How well do first-principles methods describe rock-salt RbBr (Fm-3m)?

Grüneisen parameter at 300 K
- calculated, PET-OMAD-S (machine-learned potential): 1.66
- calculated, GGA-PBE: 1.65
- calculated, DFT-LDA: 1.485
- calculated, a learned potential, quasi-harmonic to first order, on a structure that the potential relaxed and DFT didn't: 1.47
- calculated, GGA-PBEsol: 1.607
- experiment: 1.45 (rock-salt, single crystal, 270 K, from measured expansion, with interpolated compressibility)

Volume
- calculated, optB86b-vdW: 40.34 Å³/atom
- calculated, r²SCAN: 41.53 Å³/atom
- calculated, PET-MAD-S 1.6 (machine-learned potential): 41.75 Å³/atom
- calculated, DFT-LDA: 37.08 Å³/atom
- calculated, PET-OMat-S+D3(BJ) (machine-learned potential): 40.89 Å³/atom
- calculated, GGA-PBE: 43.21 Å³/atom
- calculated, PBE0: 42.33 Å³/atom
- calculated, GGA-PBEsol: 40.13 Å³/atom
- calculated, MACE-MPA-0 (a learned potential that was trained on PBE), at its own relaxed structure and not DFT's: 42.89 Å³/atom
- calculated, r2SCAN+D3(BJ): 40.42 Å³/atom
- calculated, LAK: 40.66 Å³/atom
- calculated, HSE: 42.38 Å³/atom
- calculated, PBEsol, at 300 K with vibrations, on the crystal relaxed again in that: 41.58 Å³/atom
- calculated, vdW-DF-cx: 40.92 Å³/atom
- experiment: 40.65 Å³/atom (diffraction)

Band gap
- calculated, PBE0: 6.11 eV
- calculated, r²SCAN: 4.89 eV
- calculated, HSE: 5.44 eV
- calculated, r2SCAN+rVV10: 4.86 eV
- calculated, DFT-LDA: 4.16 eV
- calculated, QSGW, on the r2SCAN+rVV10 structure: 8.55 eV
- calculated, MS2: 4.89 eV
- calculated, PBE0@PBE: 6.25 eV
- calculated, GW (G₀W₀@PBEsol): 6.82 eV
- calculated, GW (G₀W₀@PBE): 6.78 eV
- calculated, HSE06+D4: 5.33 eV
- calculated, GW (G₀W₀@LDA): 6.68 eV
- calculated, GGA-PBEsol: 4.22 eV
- calculated, GGA-PBE: 4.19 eV
- experiment: 7.4 eV (rocksalt)
- experiment: 7.2 eV (NaCl structure)